First-principles data

PET-OMat-S (machine-learned potential) gives rubidium magnesium fluoride (Pm-3m) a volume of 14.1 Å³ per atom. PBE predicts that BaS (P63/mmc) (+1.6% uniaxial strain along [1-100]) has an energy relative to the unstrained cell of 1.284 meV/atom and a uniaxial stress, positive in tension of 0.784 GPa. PBE+U predicts that ordered Cd0.5Zn0.5S (P3m1) (+2% biaxial strain in the (0001) plane) has a hole mass (harmonic mean over directions) of 0.449 m_e. r²SCAN predicts that HgNBr (P21/c) (at 4 GPa) has a lattice constant a of 6.019 Å, a lattice constant b of 7.963 Å, a lattice constant c of 7.159 Å, a density of 6.759 g/cm³, a mean distance to the nearest neighbour of 2.093 Å and a mean distance from the Br site to its first shell of neighbours of 2.442 Å. PET-OMat-S (machine-learned potential) gives the Ta-Fe-Al compound TaFeAl10 (P312) an elastic constant C44 of 74.97 GPa. PBEsol gives η-Sn4Au (Ccce) a volume of 24.9 Å³ per atom. In the lab, Sn4Au (Aea2) shows a volume of 24.84 Å³/atom (diffraction). PBEsol gives Sr2GeMnO6 (P-3m1) (remark: not the ground state) a volume of 12.4 Å³ per atom. PBE gives MoSiC2 (P63mc) a density of states within about 0.2 eV of the Fermi level of 0.357 states/eV per atom. PBEsol predicts that GaZnPS (R3m) has a lowest optical phonon at the zone centre (negative if imaginary) of 70.10 cm⁻¹, a mean electronic relative permittivity of 8.167 and a long-wavelength refractive index (mean over directions) of 2.858. PBE predicts that GeSi2O6 (C222) (on the lattice of SnSi2O6) (remark: doubtful) has a hole mass (harmonic mean over directions) of 3.157 m_e. PBEsol gives L12 Ni3Mn (Pm-3m) a density of states within about 0.2 eV of the Fermi level of 1.078 states/eV per atom, a mean Fermi velocity of 2.505 10⁵ m/s, a spin polarisation near the Fermi level of 9.89 % and a largest spin moment on one atom of 3.002 μB. In experiments on it, the ordered moment is 3.2 μB (for Mn, ordered alloy). PBEsol gives the Co-Pt-Cu compound Co3Pt2Cu3 (P4mm) (+5.4% shear strain between [001] and [110]) a calculated band gap of 0.00 eV. PBE predicts that ordered YSc0.5In0.5N2 (R3m) has a volume of 13.5 Å³ per atom. PBE+U gives gadolinium samarium cobalt carbide (GdSm3Co14C6) (P6/mmm) (remark: 4f levels left out) a calculated gap between filled and empty bands at the mesh's k-points, which can be wider than the band gap (0 if under 0.1 eV) of 0.00 eV. optB88-vdW predicts that ordered W0.5Mo0.5Se2 (P-6m2) (-2.25% uniaxial strain along [0001]) (remark: without LO-TO splitting) has a top optical phonon of 335 cm⁻¹. r²SCAN gives BC8 tin a density of states within about 0.2 eV of the Fermi level of 0.249 states/eV per atom. WC gives ordered Na0.5Li0.5BiO3 (R3) (remark: doubtful: it includes the strain energy of another functional's geometry) an energy of formation of -1.20 eV per atom. PBEsol predicts that divanadium carbide (P-3m1) has a density of states within about 0.2 eV of the Fermi level of 0.539 states/eV per atom and a mean Fermi velocity of 2.090 10⁵ m/s. HSE06+D3(BJ) predicts that willemite-II silicon nitride has a calculated smallest direct gap of 5.724 eV. Measurements on Si3N4 (cubic spinel, Fd-3m) find a band gap of 4.8 eV (powder, soft X-ray absorption and emission spectroscopy). r²SCAN gives MgSiTa2O8 (P2) a calculated band gap of 3.89 eV. GLLB-SC gives a two-dimensional crystal of WSSe (+3% uniaxial strain in its plane, at right angles to a shortest lattice vector) a hole mass (harmonic mean over directions) of 0.405 m_e. PBEsol gives the Co-In-Ni compound Co2InNi (Cmmm) (on the lattice of Co2PdNi) a mean distance to the nearest neighbour of 2.507 Å and a mean distance from the In site to its 12 nearest neighbours of 2.542 Å. MACE-MPA-0 (machine-learned potential) predicts that the Ir-Ni-Ag-Al compound Ir2NiAgAl8 (C222) has a lowest optical phonon at the zone centre (negative if imaginary) of 53.27 cm⁻¹. PBE gives K2AuBi (F-43m) a volume of 30.1 Å³ per atom. SCAN gives titanium bismuth iron oxide (TiBiFe2O6) (R3) (-3% biaxial strain in the (11-20) plane) a net moment of 0.02 μB per atom. GW (G0W0@PBE) predicts that Mo2S3Se (P-3m1) (+3% biaxial strain in the (0001) plane) has a calculated band gap of 0.80 eV. Measurements on Mo2S3Se (alloy, P63/mmc) find an optical gap of 1.79 eV (1 layer, photoluminescence). WC gives TaNbAsP (Imm2) (-0.8% uniaxial strain along [010]) a density of states within about 0.2 eV of the Fermi level of 0.146 states/eV per atom. PBE predicts that Hg2SeTe (P3m1) has a volume of 33.9 Å³ per atom. PBE predicts that a sheet of In3GaSe3S (+2.4% biaxial strain in its plane) (remark: doubtful) has an electron affinity of 4.71 eV. PW91 gives the Li-Ca-Pb compound LiCaPb2 (F-43m) a density of states within about 0.2 eV of the Fermi level of 0.454 states/eV per atom and a mean Fermi velocity of 6.129 10⁵ m/s. SevenNet-l3i5 (machine-learned potential) predicts that the Ru-Rh compound Ru5Rh (P-3m1) has an energy of formation of 0.01 eV per atom. rev-vdW-DF2 predicts that Ga2Al2N3P (Pmm2) has a density of states within about 0.2 eV of the Fermi level of 0.041 states/eV per atom.